Calculated properties

Calculations on triclinic MoIBr₃ [P-1, triclinic] with r2SCAN+rVV10 yield a ΔH_f of -0.6 eV per atom.
With r2SCANh, we obtain for orthorhombic CsFe₂TeSe₂ [Cmcm, orthorhombic] a ΔH_f of -0.8 eV per atom.
Calculations on tetragonal Ti₁₁Ag₆ [I4/mmm, tetragonal] with r2SCAN yield a ΔH_f of 0.0 eV per atom.
With r2SCAN, we obtain for trigonal CsTiO(PO₄) [P-3, trigonal] a ΔH_f of -2.7 eV per atom.
Calculations on hexagonal Hf₃Ti₂Si₃ [P6₃/mcm, hexagonal] with r2SCAN yield a ΔH_f of -0.9 eV per atom.
With PBE, we obtain for ScNi2Si5 [Cmmm] a ΔH_f of -0.5 eV per atom.
Calculations on hexagonal VWC₂ [P6₃/mmc, hexagonal] with r2SCAN yield a ΔH_f of -0.2 eV per atom.
Calculations on rhombohedral Mn₄As₂Te [R3m, rhombohedral] with r2SCAN+rVV10 yield a ΔH_f of -0.4 eV per atom.
Calculations on LaIrIn [P-62m] with r2SCAN yield a ΔH_f of -0.8 eV per atom.
Calculations on hexagonal RbSnSb [P6₃mc, hexagonal] with r2SCAN+rVV10 yield a ΔH_f of -0.4 eV per atom.
Calculations on beta-Sr₂GeN₂ with r2SCAN yield a ΔH_f of -0.8 eV per atom.
Calculations on hexagonal GdPtIn [P-62m, hexagonal] with PBE yield a ΔH_f of -1.0 eV per atom.
Calculations on SrLaV2O6 [I-4] with r2SCAN+U+rVV10 yield a ΔH_f of -3.1 eV per atom.
With HSE06, we obtain for trigonal Pb₃ZnSi₅O₁₄ [P321, trigonal] a ΔH_f of -2.3 eV per atom.
Calculations on orthorhombic Li₂PdS₂ [Cmc2₁, orthorhombic] with r2SCAN yield a ΔH_f of -1.0 eV per atom.
With r2SCAN, we obtain for monoclinic AuSnAs [C2, monoclinic] a ΔH_f of -0.1 eV per atom.
With r2SCAN, we obtain for monoclinic Na₂MgF₄ [P2₁/c, monoclinic] a ΔH_f of -3.3 eV per atom.
With PBE, we obtain for rhombohedral BaPbF₆ [R-3m, rhombohedral] a ΔH_f of -2.7 eV per atom.
Calculations on rhombohedral Cu₂O₃ [R-3c, rhombohedral] with r2SCAN+rVV10 yield a ΔH_f of -0.6 eV per atom.
With r2SCAN+rVV10, we obtain for cubic La₃Au₃Sb₄ [I-43d, cubic] a ΔH_f of -1.1 eV per atom.
With PBE, we obtain for hexagonal HfCuSn [P6₃mc, hexagonal] a ΔH_f of -0.3 eV per atom.
With r2SCAN, we obtain for monoclinic NiIr₃AlSi₃ [P2₁, monoclinic] (without spin polarization) a ΔH_f of -0.7 eV per atom.
Calculations on orthorhombic CoO₂ [Pnma, orthorhombic] with r2SCAN yield a ΔH_f of -1.1 eV per atom.
Calculations on cubic MnCoAs [F-43m, cubic] with r2SCAN yield a ΔH_f of -0.2 eV per atom.
With r2SCAN+U, we obtain for triclinic Cs₃Co₂F₉ [P1, triclinic] a ΔH_f of -2.6 eV per atom.
Calculations on tetragonal NaMn₂CoPH₅ [I4mm, tetragonal] with r2SCAN+rVV10 yield a ΔH_f of -0.3 eV per atom.
Calculations on rhombohedral Mn₂NBr [R-3m, rhombohedral] with r2SCAN yield a ΔH_f of -0.6 eV per atom.
When BiTeBr (P3m1) is measured, the formation enthalpy is -127.2 kJ/mol (298 K, from decomposition vapour pressure data). Calculations on BiTeBr [P3m1] with r2SCAN yield a ΔH_f of -0.6 eV per atom.
With HSEsol, we obtain for K2NiF4-type Rb₂ZnF₄ a ΔH_f of -2.7 eV per atom.
As measured, BeB4 (phase not stated) has a formation enthalpy of -20.8 kcal/mol (298 K). With PBE, we obtain for BeB4 [Pnnm] a ΔH_f of 0.1 eV per atom.
With PBE, we obtain for orthorhombic LaRhZn₂ [Cmcm, orthorhombic] a ΔH_f of -0.6 eV per atom.
Calculations on triclinic LuCrF₅ [P-1, triclinic] with r2SCAN+U+rVV10 yield a ΔH_f of -3.6 eV per atom.